Simulation summary

* CaYCu2Ga [Imm2]: r2SCAN density 5.464 g/cm³, mean distance to the nearest neighbour 2.711 Å, lattice constant a 4.295 Å, lattice constant b 5.301 Å, lattice constant c 8.698 Å, mean distance from the Cu site to its 10 nearest neighbours 2.847 Å
* MnHfF₆ [Fm3̄m, no. 225], moments aligned ↑↑↓↓: PBEsol largest spin moment on one atom 4.579 μB, energy relative to the parallel start -0.837 meV per Mn atom
* LaSH [P6̄m2, no. 187], 3 GPa: TASK hole mass (harmonic mean over directions) 0.464 m_e
* Ne (neon) [Im3̄m, no. 229]: GLLB-SC (remark: doubtful) hole mass (harmonic mean over directions) 7.968 m_e
* Ru₃Rh [Pmm2, no. 25]: MACE-MPA-0 (machine-learned potential) energy of formation 0.01 eV/atom
* CoPt₅Zn₄ [P4/mmm, no. 123], +0.5% (001) biaxial strain: SevenNet-0 (machine-learned potential) energy relative to the unstrained cell 0.313 meV/atom, mean in-plane stress, positive in tension 0.652 GPa
* Ca4Co3Ir3Pb2 [R-3m], +3% biaxial strain in the (0001) plane: SevenNet-0 (machine-learned potential) energy relative to the unstrained cell 15.90 meV/atom, mean in-plane stress, positive in tension 4.138 GPa
* ZrIrCuIn [F4̄3m, no. 216]: PET-OMat-S (machine-learned potential) (remark: without LO-TO splitting) top optical phonon 179 cm-1
* Rh7Zn [Fm-3m]: PBEsol shear modulus (Hill average) 139.8 GPa, Young's modulus (Hill average) 357.7 GPa, elastic constant C11 397.8 GPa, elastic constant C12 206.4 GPa, elastic constant C44 180.2 GPa, Poisson's ratio (Hill average) 0.279
* CuAg₅ [Cmmm, no. 65], -1.5% (001) biaxial strain: r2SCAN (remark: doubtful: the k-mesh, or the interpolation on it, may be too coarse) density of states within about 0.2 eV of the Fermi level 0.275 states/eV per atom
* Te2SeSO8 [Cm], +0.5% uniaxial strain along [010]: TASK calculated smallest direct gap 4.097 eV
* Ti₄CuAl₅ [P4/mmm, no. 123]: EAM (force field) (remark: without LO-TO splitting) top optical phonon 286 cm-1
* NbS₂ (niobium(IV) sulfide) [P6̄m2, no. 187], 4 GPa: r2SCAN+D3(BJ) lattice constant a 3.285 Å, lattice constant c 6.187 Å, density 4.510 g/cm³, mean distance to the nearest neighbour 2.451 Å, shortest distance from S to its first shell of neighbours 2.451 Å, longest distance from S to its first shell of neighbours 2.451 Å; vs expt.: NbS2 (P-6m2): a = 3.29 Å (film, 1 layer, 30 K, LEED); NbS2 (phase not stated) at ambient pressure: density 4.6 g/cm³
* LaCuGe [P6₃/mmc, no. 194], using the YbCuGe cell parameters: r2SCAN-L density of states within about 0.2 eV of the Fermi level 0.407 states/eV per atom
* C₁₈H₁₆Cl₂N₄Pd [P1̄, no. 2], 2 GPa: rVV10 (remark: doubtful) hole mass (harmonic mean over directions) 3.788 m_e
* Ga3BAs4 [Cm]: PBEsol bulk modulus 81 GPa